First-principles data

Compound  Symmetry  Case  observed  Theory  Remark  Result
AuScSe2  P3m1  -  -  PBE+D3(BJ)  -  lattice parameter along the a axis 4.284 angstrom; lattice constant c 6.148 angstrom; density 6.796 g/cm³; average distance from each atom to its closest neighbor 2.605 angstrom
AgAlS2 (silver aluminium sulfide)  P3m1  -  AgAlS2 (chalcopyrite, I-42d): band gap 3.13 eV  GW (G0W0 from PBE)  -  calculated bandgap energy 2.8 eV
ordered Hf0.25Zr0.25Ti0.5O2  Cm  shear strain of +2.25% between the [010] and [100] directions  -  PET-MAD-S 1.6 (machine-learned potential)  -  elastic strain energy 0.552 meV/atom; stress in shear 0.710 GPa
Ti3B2Si  P63/mmc  on the lattice of Ti3C2Si  -  AM05  -  density of states within about 0.4 eV of the Fermi energy 0.546 states/eV per atom
Ga2Ru  P4/mmm  -  -  WC  -  density of states within about 0.2 eV of the Fermi energy 0.358 states/eV per atom; average Fermi velocity 8.584 10⁵ m/s
brizziite (sodium antimonate)  -  under biaxial strain of +2.4% in the (0001) plane  -  DFT (PBE)  without LO-TO splitting  top zone-centre optical mode 602 1/cm
Sn2Si2CGe3  R3m  -  -  GFN1-xTB (tight binding)  -  softest optical mode frequency at q = 0 (negative if unstable) -47.82 1/cm
Ti2Ta3C5  C2/m  -  -  PET-MAD-S 1.6 (machine-learned potential)  -  mean atomic volume 11 Å3/atom
Sn2PtS4Se2  -  nanosheet, in-plane strain: -1.6%, biaxial  -  DFT (PBE)  -  IP 6.2 eV
B-type Sc2O3  C2/m  +4.5% uniaxial strain along [001]  unstrained Sc2O3 (Ia-3): volume 11.89 Å³/atom (296 K, diffraction)  DFT (PBEsol)  -  mean atomic volume 11 Å3/atom
Li4GeO4 (lithium orthogermanate)  P-1  under biaxial strain of +1% in the (001) plane  -  DFT (PBEsol)  -  elastic strain energy 0.665 meV/atom; direction-averaged in-plane stress σip (positive for tension) 1.458 GPa
Heusler ZnCo2Ge  -  lattice fixed to that of MnCo2Ge  -  r2SCAN meta-GGA  -  density of states within about 0.2 eV of the Fermi energy 0.493 states/eV per atom; average Fermi velocity 5.170 10⁵ m/s; spin polarization near EF 23.63 %; maximum spin magnetic moment on a single atom 0.591 Bohr magnetons
TlGaSTe  Fmmm  at 1 GPa  -  MS2  -  density of states within about 0.2 eV of the Fermi energy 0.228 states/eV per atom
rock-salt LaAs  Fm-3m  -  bulk modulus 92 GPa  BLYP  -  bulk modulus K 60 GPa
Si5Ge4Sn  R3m  at 4 GPa  -  GFN1-xTB (tight binding)  -  density of states within about 0.2 eV of the Fermi energy 0.088 states/eV per atom
In3Ga4P7  R3m  -  -  PET-OMat-S (machine-learned potential)  -  bulk modulus K 66 GPa